Simulation summary

Calculations on a Ga-for-In substitution in BaCu₃InS₄ [Ama2, #40] (1 in 4) with r2SCAN yield an a-axis length of 10.52 Å, a unit-cell parameter b of 10.73 Å, a c-axis length of 6.636 Å, an average bond length at the dopant site (4 nearest neighbors) of 2.315 Å and a lattice volume change on a per-atom basis of -1.272 %. With HSE06, we obtain for HfSnO₄ [Pmn2₁, #31] a calculated largest eigenvalue gap in the neighborhood of the Fermi level of 4.057 eV and a calculated E_LUMO − E_HOMO of 4.057 eV. With PBEsol, we obtain for a (110) slab of ScHfRuCo [F4̄3m, #216] (8.9 Å film) a D(E) averaged from about 0.2 eV below to about 0.2 eV above EF of 0.778 states/eV per atom. With PBEsol, we obtain for a (001) slab of K₂SnBr₄ [C2/m, #12] (15.7 Å film) a calculated energy band gap of 2.36 eV. With PBEsol, we obtain for a (110) slab of Zr₃Au₂In [P4/mmm, #123] (8.7 Å film) a D(E) averaged from about 0.2 eV below to about 0.2 eV above EF of 1.052 states/eV per atom. With HSE06, we obtain for Ni substituting for Cd in Ag2CdSiS4 [Pmn21] (1 in 4) a calculated largest eigenvalue gap in the neighborhood of the Fermi level of 1.797 eV, a calculated E_LUMO − E_HOMO of 1.797 eV, a total spin moment per cell of 2 Bohr magnetons and a highest spin moment of any atom of 1.633 Bohr magnetons. When undoped Ag2CdSiS4 (Pmn21) is measured, the band gap is 2.56 eV (powder, diffuse reflectance). Calculations on a (101̄0) slab of Sc₃IrRh₂Sn₃ [P6̄2m, #189] (19.2 Å film) with r2SCAN yield an average nearest-neighbor distance ⟨dNN⟩ of 2.735 Å, a geometric slab thickness excluding atomic radii of 17.41 Å and a minimum atomic pair distance r_min of 2.653 Å. With vdW-DF-cx, we obtain for IrWO4 [I41md] a D(E) averaged from about 0.4 eV below to about 0.4 eV above EF of 0.468 states/eV per atom. With SCAN, we obtain for Cd₂HgS₃ [P3m1, #156] (remark: doubtful: it includes the strain energy of another functional's geometry) a formation enthalpy of -0.57 eV per atom. With r2SCAN, we obtain for W2RuAl5 [P4/mmm] an a-axis length of 3.797 Å and a c-axis length of 8.199 Å. Calculations on a neutral Al-on-W antisite in Nb6WAl [Pm-3] (32-atom cell, from the pure elements) with HSE06 (remark: doubtful: it includes the strain energy of another functional's geometry) yield an E_form of -1.19 eV. With HSE06, we obtain for MoBr₂Cl₂ [C2/m, #12] a D(E) averaged from about 0.4 eV below to about 0.4 eV above EF of 0.203 states/eV per atom, a spin polarization near EF of 99.96 % and a highest spin moment of any atom of 0.751 Bohr magnetons. With HISS, we obtain for Ba2UCu2S5 [C2/m] a calculated E_LUMO − E_HOMO of 1.752 eV and a highest spin moment of any atom of 1.880 Bohr magnetons. Calculations on a (110) slab of Hf₂ZnIn [P4/mmm, #123] (8.5 Å film) with PBEsol yield a surface energy γ of 1.62 J/m². With HSE06, we obtain for a (100)-cut slab of MgZn₃O₄ (about 11 Å thick, with Sn for the outermost Zn) a calculated energy band gap of 2.30 eV. Calculations on a (001) slab of KHgSe [C2/m, #12] (21.7 Å film) with r2SCAN yield an electron affinity χ of 2.40 eV. With r²SCAN+rVV10, we obtain for a (010) slab of HgZnSe₂ [Cm, #8] (4.1 Å film) an ionization potential (IP) of 5.79 eV. Calculations on a (010) slab of Ba₂CaMoO₆ [C2/m, #12] (5.9 Å film) with HLE17 yield an ionization potential (IP) of 6.14 eV. Calculations on W substituting for Zr in ZrV2O7 [Pa-3] (1 in 4) with PBEsol (remark: doubtful) yield a total spin moment per cell of 0.500 Bohr magnetons and a highest spin moment of any atom of 0.092 Bohr magnetons. With PBEsol, we obtain for the (101) surface of Ba3Ni2O6 [I4/mmm] (3.8 Å film) an E_vac − EF of 3.79 eV. With r2SCAN, we obtain for a Ca-for-Sn substitution in NiAs-type IrSn (6.25% Ca) an a-axis length of 3.996 Å, a c-axis length of 5.667 Å, an average bond length at the dopant site (6 nearest neighbors) of 2.893 Å and a lattice volume change on a per-atom basis of 0.918 %. With PBEsol, we obtain for a (100) slab of CdHg₂SeTe₂ [Imm2, #44] (6.8 Å film) an electron affinity χ of 4.31 eV. Calculations on Pb substituting for As in Ag2InAsTe4 [I-4] (1 in 4) with r2SCAN yield an a-axis length of 6.567 Å, a c-axis length of 12.75 Å, an average bond length at the dopant site (4 nearest neighbors) of 3.053 Å and a lattice volume change on a per-atom basis of 1.221 %. With HSE06, we obtain for a (010) slab of Nb₃AsP₂ [Fdd2, #43] (3.6 Å film) a calculated energy band gap of 0.00 eV.